Calculated properties

| crystal | space group | system | functional | remark | result | observed |
|---|---|---|---|---|---|---|
| tetragonal CsO2 | I4/mmm | -2.4% biaxial strain in the (001) plane | PBEsol | - | strain normal to the (001) plane 0.428 % | - |
| NaYSe2 | R-3m | - | PBE | - | volume 26 Å³ per atom | - |
| Ta$_3$CN$_2$ | Imm2 | +3.38% shear strain between [001] and [100] | PBEsol | - | mean distance to the nearest neighbour 2.078 Å; shortest distance from Ta to its first shell of neighbours 2.036 Å; longest distance from Ta to its first shell of neighbours 2.212 Å | - |
| Mg3SiGe2N6 | C2/m | - | r2SCAN | doubtful | mean electron mass 0.45 electron masses | - |
| ordered Hf$_{0.5}$Ti$_{0.5}$S$_2$ | Pc | - | PET-MAD-S 1.6 (machine-learned potential) | - | volume 19 Å³ per atom | - |
| AlIn$_2$P$_3$ | P$\bar{3}$m1 | - | PET-OMAD-S (machine-learned potential) | - | lowest optical phonon at the zone centre (negative if imaginary) 90.20 cm⁻¹ | - |
| ordered Ge$_{0.75}$Si$_{0.25}$O$_2$ | C2/m | - | rigid-ion Morse (force field) | - | volume 9 Å³ per atom | - |
| Ir2PtPdSi4 | Pm | - | PET-MAD-S 1.6 (machine-learned potential) | - | lowest optical phonon at the zone centre (negative if imaginary) 74.71 cm⁻¹ | - |
| ScGaLa$_2$O$_6$ | R$\bar{3}$ | - | MACE-MPA-0 (machine-learned potential) | without LO-TO splitting | top optical phonon 657 cm⁻¹ | - |
| Ti$_2$GaTlS$_6$ | Pmm2 | - | PBEsol | - | volume 23 Å³ per atom | - |
| LiInO | C2/m | - | PBE | - | energy of formation -1.1 eV per atom | - |
| CuNi$_2$Ru | R3m | on the lattice of CoNi2Cu | PBEsol | doubtful | net moment 0.1 μB per atom | - |
| InGaP2 | P3m1 | +1.8% shear strain between [1-100] and [11-20] | GW (G₀W₀@PBEsol) | - | calculated smallest direct gap 1.293 eV | unstrained InGaP2 (alloy, F-43m): band gap = 1.9 eV (295 K) |
| PbAl$_2$SrO$_6$ | P4/mmm | - | PBE | - | density of states within about 0.2 eV of the Fermi level 0.539 states/eV per atom | - |
| ordered Cu$_3$Ta$_{0.5}$Nb$_{0.5}$Te$_4$ | P$\bar{4}$2m | -1.6% biaxial strain in the (110) plane | PBEsol | - | volume 25 Å³ per atom | - |
| Pd | Fm-3m | - | PW91 | doubtful | density of states within about 0.4 eV of the Fermi level 1.667 states/eV per atom | - |
| ordered W$_{0.5}$Mo$_{0.5}$S$_2$ | P$\bar{6}$m2 | +3% biaxial strain in the (0001) plane | GFN1-xTB (tight binding) | doubtful: it relaxed to a cell whose proportions differ from the given one's by over 8% | hole mass (harmonic mean over directions) 0.641 m_e; energy relative to the unstrained cell 19.70 meV/atom; mean in-plane stress, positive in tension 5.798 GPa | - |
| barium monoxide (BaO) | P4/nmm | on the lattice of PbO | r²SCAN+D3(BJ) | doubtful | hole mass (harmonic mean over directions) 1.483 m_e | - |
| ordered AgTa$_{0.5}$Nb$_{0.5}$O$_3$ | P4/mmm | on the lattice of K2TaNbO6 | PBE | without LO-TO splitting | top optical phonon 831 cm⁻¹ | - |
| InAlPSb | P-4m2 | -3% uniaxial strain along [100], other dimensions held | SevenNet-l3i5 (machine-learned potential) | without LO-TO splitting | top optical phonon 364 cm⁻¹ | - |
| MnK$_3$Rb$_3$O$_4$ | P6$_3$mc | - | PBE+U | - | volume 22 Å³ per atom | - |
| stishovite (silicon dioxide) | P4$_2$/mnm | - | PBE | - | calculated smallest direct gap 5.156 eV | optical gap = 8.75 eV (single crystal, 290 K, optical absorption threshold) |
| W2MoSi6 | C222 | +1% biaxial strain in the (001) plane, other dimensions held | PBE | - | energy relative to the unstrained cell 4.154 meV/atom; mean in-plane stress, positive in tension 4.669 GPa | - |
| ordered Cd$_{0.5}$Hg$_{0.5}$S | P$\bar{4}$m2 | - | Stillinger-Weber (force field) | - | volume 25 Å³ per atom | - |